DFT results

Compound & Space group & System & Method & Remark & Result & lab value \\
\hline
hexagonal Pd$_{2}$Si & - & - & PET-OMat (a learned potential that was trained on PBE), at its own relaxed structure and not DFT's & - & formation energy -0.69 eV/atom & formation enthalpy -240.2 kJ/mol \\
Pb$_{3}$(B$_{3}$O$_{7}$)(NO$_{3}$) & Pnma & - & HSE06 & - & formation energy -1.63 eV/atom & - \\
B1 NaF & - & - & r²SCANh & - & ω$_{max}$(Γ) with LO-TO splitting 425 cm-1; Γ-point LO phonon wavenumber 425 cm-1 & zone-centre LO phonon 418 cm⁻¹ (cubic) \\
α-ZrCr$_{2}$ & - & - & r²SCAN0 & - & formation energy 0.12 eV/atom & - \\
hP12-WB$_{2}$ & - & - & LDA & - & formation energy -0.38 eV/atom & - \\
rhombohedral BiFeO$_{3}$ & R3c & - & LDA & - & a-axis length 5.482 angstrom; lattice parameter c 13.350 angstrom & a = 5.58, c = 13.9 Å (rhombohedral R3c perovskite, 298 K, hexagonal axes) \\
EuBiW$_{2}$O$_{9}$ & Pnma & - & HSE06+D3 & - & magnetic moment per atom 0.46 μB per atom & - \\
cubic BSb & - & - & HSEsol & - & calculated energy band gap 1.17 eV & - \\
wurtzite ZnO & P63mc & - & vdW-DF2 & - & longitudinal sound velocity 5.77 km/s; v$_{T}$ 2.88 km/s; θ$_{Debye}$ 407 K & longitudinal speed of sound 6.4 km/s (300 K), transverse speed of sound 2.84 km/s (293 K), Debye temperature 410 K (zincite, from elastic constants) \\
MnSiO$_{3}$ & P2$_{1}$/c & - & LAK, Reuss's bound, as under hydrostatic pressure & - & bulk modulus B$_{0}$ 69 GPa & bulk modulus 102 GPa (clinopyroxene P21/c) \\
V2GeC & P63/mmc & - & r2SCAN & - & a-axis length 3.001 angstrom; lattice parameter c 12.031 angstrom & a = 3.003, c = 12.256 Å (powder XRD) \\
URu2Si2 & I4/mmm & - & LDA & without LO-TO splitting & highest-frequency Γ mode without LO–TO splitting 475 cm-1 & highest zone-centre phonon 434 cm⁻¹ (body-centred tetragonal, single crystal, 300 K, Raman scattering) \\
AsSeI & P2$_{1}$/c & after r2SCAN+rVV10 structural relaxation & G0W0 and the Wannier-Mott model, for the lowest exciton, which may be dark or indirect & with the binding by the Wannier–Mott model & calculated E$_{g}$,opt 2.12 eV & - \\
W5B21 & P63/m & - & PET-OMAD, Reuss's bound at 300 K, on a structure that the potential relaxed and DFT didn't & - & bulk modulus B$_{0}$ 251 GPa & - \\
rhombohedral perovskite CsGeCl$_{3}$ & - & - & PBE+D3 & - & formation energy -1.50 eV/atom & - \\
CuB2O4 & I-42d & - & HSEsol & of the electrons alone, at long wavelengths & real part of the refractive index 1.78; optical anisotropy Δn 0.0226 & refractive index 1.75 (at 589 nm), size of the birefringence 0.0031 (at 800 nm, 293 K, static birefringence at the 1.55 eV probe energy) \\
cubic perovskite KMnF$_{3}$ & Pm-3m & - & vdW-DF2 & - & calculated energy band gap 2.32 eV & - \\
paraelectric SbSI & Pnma & after r2SCAN+rVV10 structural relaxation & G₀W₀@PBE & - & calculated min. direct gap 2.42 eV & smallest direct gap 1.88 eV (paraelectric, along c, 298 K, E parallel to c, absorption edge) \\
Mn3O4 & I41/amd & - & r²SCAN+D3 & D3 may have made this false; without LO-TO splitting & highest-frequency Γ mode without LO–TO splitting 633 cm-1 & highest zone-centre phonon 660 cm⁻¹ (tetragonal spinel, single crystal, 300 K, Raman scattering) \\
sylvanite AgAuTe$_{4}$ & - & - & r²SCAN+rVV10 & the same as without the splitting, since it is a metal in r²SCAN+rVV10 & ω$_{max}$(Γ) with LO-TO splitting 172 cm-1 & - \\
pyrite-type MnTe2 & Pa-3 & - & r²SCANh & - & calculated energy band gap 0.73 eV & - \\
wurtzite MgTe & P6$_{3}$mc & after r2SCAN+rVV10 structural relaxation & r²SCAN+rVV10 with independent particles and HSE06's gap, where absorption reaches 1 per μm & - & calculated E$_{g}$,opt 3.40 eV & band gap 3.49 eV (β, wurtzite, direct) \\
zircon-type ZrSiO$_{4}$ & - & - & rVV10 & - & elastic modulus C$_{33}$ 435 GPa; elastic modulus C$_{44}$ 101 GPa; elastic modulus C$_{66}$ 45.5 GPa & C33 490 GPa (zircon, single crystal, set iii of three), C44 113.6 GPa (ultrasonic pulse superposition and phase comparison), C66 48.5 GPa (zircon, single crystal, set iii of three) \\
antifluorite Mg$_{2}$Pb & - & - & AM05 & - & a-axis length 6.850 angstrom & a = 6.836 Å (antifluorite, 298 K) \\
cubic KTaO$_{3}$ & - & - & PBEsol & - & average volume per atom 12.7 Å³/atom & volume 12.69 Å³/atom (298 K, diffraction) \\
hexagonal HfB$_{2}$ & - & - & r2SCAN & - & isotropic modulus of rigidity 252 GPa; orientation-averaged Young's modulus 570 GPa; aggregate Poisson's ratio 0.131; elastic modulus C$_{11}$ 620 GPa; elastic modulus C$_{12}$ 64.7 GPa; elastic modulus C$_{13}$ 124 GPa & shear modulus 228 GPa, Young's modulus 500 GPa (polycrystal), Poisson's ratio 0.118 \\
wolframite NiWO$_{4}$ & - & - & rev-vdW-DF2 & without LO-TO splitting & highest-frequency Γ mode without LO–TO splitting 822 cm-1 & highest zone-centre phonon 891 cm⁻¹ (wolframite, monoclinic, powder, Raman) \\
YFe$_{3}$ & R-3m & - & BLYP & - & formation energy -0.12 eV/atom & - \\
cubic NiS$_{2}$ & - & geometry optimized with r2SCAN & B3LYP & - & calculated energy band gap 2.19 eV & band gap 0.27 eV (vaesite, 300 K, approximate value) \\
IrO$_{2}$ & P4$_{2}$/mnm & - & r2SCAN & - & formation energy -0.96 eV/atom & formation enthalpy -0.836 eV/atom (tetragonal) \\
BiSeI & Pnma & after r2SCAN+rVV10 structural relaxation & QSGW & - & calculated energy band gap 2.61 eV & band gap 1.32 eV (SbSI type) \\
Ca$_{12}$Al$_{14}$O$_{33}$ & I-4 & - & PBEsol & - & ω$_{max}$(Γ) with LO-TO splitting 912 cm-1 & - \\